DFT results

Sc2Ir2In (P4/mbm)
functional: r²SCAN
volume: 18.4 Å³/atom

Sc2VH6 (Immm)
functional: r²SCAN
volume: 8.1 Å³/atom

LiMgAlF6 (P312)
functional: HSE06
volume: 9.9 Å³/atom

FeReO5 (C2/c)
functional: r²SCAN+U
volume: 15.3 Å³/atom

cubic strontium stannate
functional: r²SCANh
volume: 13.3 Å³/atom
experimental value: SrSnO3 (Pnma): volume = 13.07 Å³/atom (diffraction)

AlF3 (P-62c)
functional: r²SCAN
volume: 11.5 Å³/atom
experimental value: AlF3 (R-3c): volume = 10.90 Å³/atom (diffraction)

Y3C4S (P4/mmm)
functional: r²SCAN
volume: 15.3 Å³/atom

Lu2PbTe (R-3m), no spin
functional: r²SCAN
volume: 28.9 Å³/atom